Simulation summary

- Pb2BiO2(PO4) (Cmc2_1): r2SCAN ΔEf -1.79 eV per atom
- silver bismuth selenide (P-3m1): PBEsol, harmonic lowest Γ-point optical phonon frequency (PBEsol, negative if imaginary) 49 cm^-1, ω_max(Γ) (PBEsol, no NAC) 151 cm^-1, minimum phonon wavenumber over wave vectors that double the unit cell (DFT-PBEsol, negative when imaginary) 21 cm^-1, PBEsol frequency of the most unstable phonon mode (negative, or 0 if no mode is unstable) 0 cm^-1, ω_max (PBEsol phonons) 170 cm^-1, average phonon frequency (PBEsol) 92 cm^-1
- silver gadolinium oxide AgGdO2 (R-3m): r2SCAN mass per unit volume 7.16 g/cm^3, atomization energy per atom 5.52 eV per atom
- NaMn4AsS3 (Pmm2): r2SCAN volume per atom 25.1 Å³ per atom
- La2SeS2 (Pnma): r2SCAN ΔEf -2.47 eV per atom
- LiOsO3 (Pnnm): r2SCAN mass per unit volume 8.33 g/cm^3, decomposition energy ΔEd (compound minus competing phases) 26 meV atom⁻¹, atomization energy per atom 5.14 eV per atom
- calcium yttrium iodide Ca2YI6 (P2/m): r2SCAN+rVV10 (remark: the crystal is unstable) energy required to release solid I 2.09 eV per atom
- BaBr2 (P-3m1): PBE volume per atom 49.0 Å³ per atom [experiment: BaBr2 (Pnma): volume = 33.90 Å³/atom (diffraction)]
- magnesium zinc beryllium telluride MgZn2BeTe4 (I-42m): r2SCAN+rVV10 mass per unit volume 5.04 g/cm^3, decomposition energy ΔEd (compound minus competing phases) 20 meV atom⁻¹, atomization energy per atom 3.01 eV per atom
- MgAuSb (F-43m): r2SCAN bulk elastic modulus 79 GPa
- copper magnesium hafnium oxide Cu3Mg4HfO12 (Im-3): r2SCAN volume per atom 9.9 Å³ per atom
- ScHfNb2C4 (R3m): r2SCAN ΔEf -0.78 eV per atom
- germanium arsenide (R3m): optB86b-vdW ΔEf -0.01 eV per atom
- Ti(HF2)F2 (C2/m): r2SCAN volume per atom 13.3 Å³ per atom
- Li7Rh intermetallic (P-6m2): r2SCAN magnetization M 0.00 μB per atom
- ZnCl2 (R-3m): r2SCAN+rVV10 volume per atom 20.9 Å³ per atom [experiment: ZnCl2 (P21/c): volume = 25.10 Å³/atom (diffraction)]